[r2SCAN+rVV10] Mn2HfS6 (P-3m1, no. 164): mass density = 4.52 g/cm^3, energy above the lowest-energy combination of other phases = 31 meV per atom, atomisation energy per atom = 4.67 eV/atom
[DFT-r2SCAN] BaRhAs (P213, no. 198): net spin moment = 0.00 μB/atom
[DFT-r2SCAN] Pt2Ge (I4/mmm, no. 139), (114) surface plane: surface energy σ = 1.28 J m-2
[DFT-r2SCAN] BaPtSi2 (Pmmn, no. 59), carbon at an interstitial site (C(i)): interstitial carbon binding energy = -2.66 eV, effective volume of one added carbon atom = 14.5 Å³, change in total magnetic moment of the cell on adding one C atom = 0.00 μ_B
[DFT-r2SCAN] Ca2RhZn6 (R-3m, no. 166), (0001) surface plane: vacuum work function = 2.66 eV
[DFT-r2SCAN] LaMg3Ag2 (P6/mmm, no. 191): shear modulus G = 23 GPa, Young's modulus (Y) = 60 GPa
[DFT-r2SCAN] CaGeO3 (Cmcm): ΔH_f = -2.43 eV/atom; vs expt.: CaGeO3 (P-1): formation enthalpy -1280 kJ/mol (298 K, thermochemical tables)
[r2SCAN+rVV10] S8O (Pca21, no. 29), (210) surface plane: surface energy σ = 0.17 J m-2
[DFT-r2SCAN] PrMnCoGe2 (I-4m2, no. 119) (remark: 4f moments left out): net spin moment = 0.00 μB/atom
[DFT-r2SCAN] MgRuO4 (P2/c): shear modulus G = 67 GPa, Young's modulus (Y) = 174 GPa
[DFT-HSE06] BaLa2ZnO5 (I4/mcm, no. 140): computed VBM–CBM gap = 4.63 eV; vs expt.: optical gap 4.7 eV (roughly, from a Tauc plot for an indirect gap, at an unstated temperature, by diffuse reflectance, on a powder)
[r2SCAN+D4] Bi4SiSe7 (P-3m1, no. 164): mass density = 7.03 g/cm^3, energy above the lowest-energy combination of other phases = 113 meV per atom